r²SCAN shifted to the HSE06 gap predicts that HfSrSi2O7 (C2) has a direct optical absorption onset E_onset at 1 μm⁻¹ of 7.19 eV, a calculated absorption edge offset above Eg of 0.33 eV, a direct optical absorption onset E_onset at 10 μm⁻¹ of 7.42 eV, an α_direct at λ = 589 nm of 0.00 per μm and a photovoltaic efficiency limit of a 0.5 μm film from direct optical transitions of 0.0 %.

r²SCAN+U predicts that Mn3Zn2O8 (P63mc) has a me* of 1.20 m0.

HSE06 gives InMnCs2Cl6 (R-3m) a calculated band gap of 0.81 eV.

r2SCAN gives NiV8 (I4/mmm) an elastic tensor component C11 of 308 GPa, an elastic tensor component C12 of 152 GPa, an elastic tensor component C13 of 146 GPa, an elastic tensor component C33 of 298 GPa, an elastic tensor component C44 of 44.8 GPa and an elastic tensor component C66 of 54.6 GPa.

r2SCAN predicts that Cu3Pd2La2 (C2/m) has a plasma frequency of 3.89 eV, a Fermi velocity vF (rms) of 5.15 ×10⁵ m/s, a λ × ρ0 of 17.4 ×10⁻¹⁶ Ω m², a minimum plasma frequency of 2.54 eV, a maximum plasma energy ħω_p of 4.61 eV and a resistivity × MFP along the best axis of 12.7 ×10⁻¹⁶ Ω m².

r2SCAN gives Au2ZnSn (P21/m) a mean Bader basin volume V_Bader of Au of 22.1 Å³, a mean Bader basin volume V_Bader of Zn of 12.5 Å³ and a mean Bader basin volume V_Bader of Sn of 20.3 Å³.

r2SCAN predicts that RhHfSi (Pnma) has a Re(ε) at 633 nm of 6.1 and an imaginary part of the relative permittivity at 633 nm of 23.

In the lab, CdNi4Ce (F-43m) shows a volume of 14.72 Å³/atom (diffraction). r2SCAN predicts that CdNi4Ce (F-43m) has a volume of 14.3 Å^3/atom.

r²SCAN+rVV10 predicts that K3Pa3PuTe8 (R-3m) has a size of the spin moment per protactinium atom with spin-orbit interaction included of 1.21 μB and a size of the spin moment per plutonium atom with spin-orbit interaction included of 4.97 μB.

r2SCAN gives Al12Ni6Sr (R-3m) an electronic DOS at the Fermi energy of 0.29 per eV per atom.

r2SCAN gives the 119Sn nuclear gamma resonance (NGR) spectrum of Sn4IrY2 (Amm2) a ⟨δ⟩ relative to CaSnO3 or SnO2 of 1.93 mm/s.

r2SCAN gives MoNd2Te4O14 (P-1) a me* of 2.20 m0.